ScPt7 [Fm-3m] by r²SCAN -> atomic volume 16 Å^3/atom
tetragonal Fe3Ta2Hf [P4/mmm, no. 123] by GGA-PBEsol -> atomic volume 14 Å^3/atom
hexagonal AuW4GeC2 [P-6m2, no. 187] by SevenNet-0 (machine-learned potential) -> atomic volume 13 Å^3/atom
triclinic Pt3PdSi4 [P-1, no. 2], -4.5% [100] uniaxial strain by GGA-PBEsol -> atomic volume 15 Å^3/atom
monoclinic Sn3SiS4Se4 [P2/m, no. 10], biaxially strained by +1.5% in the (100) plane by HSE06+D3 -> atomic volume 25 Å^3/atom
monoclinic Hg2MgS3 [Cc, no. 9], -2.4% [010] uniaxial strain by MACE-MPA-0 (machine-learned potential) -> atomic volume 26 Å^3/atom
hexagonal PdZrGe [P-6m2, no. 187] by r²SCAN -> atomic volume 17 Å^3/atom
BaAl2TiO6 [I-42m] by r²SCAN -> atomic volume 11 Å^3/atom
rhombohedral Ge3AsO4F3 [R3, no. 146], 2 GPa by MACE-MPA-0 (machine-learned potential) -> atomic volume 16 Å^3/atom
tetragonal Ag2TaHf5 [P-4m2, no. 115], +2.4% [001] uniaxial strain by GGA-PBEsol -> atomic volume 20 Å^3/atom
RbAg2AuS2 [C2/c] by r²SCAN -> atomic volume 28 Å^3/atom
rhombohedral AlRh3Gd2 [R-3m, no. 166], 5 GPa by rVV10+U -> atomic volume 18 Å^3/atom
ScNiC2 [P4/nmm] by vdW-DF3-opt1 -> atomic volume 10 Å^3/atom
monoclinic W2TaZrC4 [C2/m, no. 12], 1.5 GPa by MACE-MPA-0 (machine-learned potential) -> atomic volume 11 Å^3/atom
orthorhombic NiPt4Fe5 [Pmmm, no. 47], biaxially strained by +3.6% in the (001) plane by GGA-PBEsol -> atomic volume 14 Å^3/atom
tetragonal Ta3B2 [P4/mbm, no. 127], +1.5% [100] uniaxial strain by MACE-MPA-0 (machine-learned potential) -> atomic volume 13 Å^3/atom
triclinic C28H24N2O4S4 [P-1, no. 2], 1 GPa by SevenNet-l3i5+D3(BJ) (machine-learned potential) -> atomic volume 9 Å^3/atom; vs measured: C28H24N2O4S4 (P-1) at ambient pressure: volume 10.78 Å³/atom (296 K, diffraction)
AlB2-type TaB2, biaxially strained by +1.5% in the (10-10) plane by r²SCAN -> atomic volume 9 Å^3/atom; vs measured: unstrained TaB2 (P6/mmm): volume 8.81 Å³/atom (diffraction)
Lu3Rh2Pt [P4/mmm] by HSE06 -> atomic volume 19 Å^3/atom
NbW3S3Se5 [P3m1], +1% biaxial strain in the (0001) plane by GFN1-xTB (tight binding) (remark: doubtful: it relaxed to a cell whose proportions differ from the given one's by over 8%) -> atomic volume 18 Å^3/atom
monoclinic BiScNa2Se2S2 [P2/m, no. 10], biaxially strained by +1.5% in the (001) plane by GGA-PBEsol -> atomic volume 24 Å^3/atom
CoAu3Ta4 [P-3m1] by GGA-PBEsol -> atomic volume 19 Å^3/atom
tetragonal SnCuSb2 [I-42d, no. 122], 1.5 GPa by r²SCAN -> atomic volume 29 Å^3/atom
HfAgSiAs [P4/nmm] by r²SCAN -> atomic volume 18 Å^3/atom
tetragonal Al2CaTe4 [I422, no. 97] by r2SCAN+rVV10 -> atomic volume 31 Å^3/atom
YCoNi3Sn6 [Cm], -2% biaxial strain in the (001) plane by MACE-MPA-0 (machine-learned potential) -> atomic volume 19 Å^3/atom
IrCu3 [C2/m], +1% biaxial strain in the (001) plane by PET-MAD-S 1.6 (machine-learned potential) -> atomic volume 12 Å^3/atom
trigonal In3As2Sb [P31m, no. 157] by r²SCAN -> atomic volume 31 Å^3/atom
Zr5S4 [I4/m], at 20 GPa by GGA-PBEsol -> atomic volume 17 Å^3/atom
cubic ZnCa2Ge [Fm-3m, no. 225] by PET-OMat-S (machine-learned potential) -> atomic volume 24 Å^3/atom
ScTiPd6 [P4/mmm], +1% biaxial strain in the (001) plane by PET-OMat-S (machine-learned potential) -> atomic volume 16 Å^3/atom
tetragonal NbTiN2 [P4/mmm, no. 123], biaxially strained by +1.6% in the (001) plane by r²SCAN -> atomic volume 10 Å^3/atom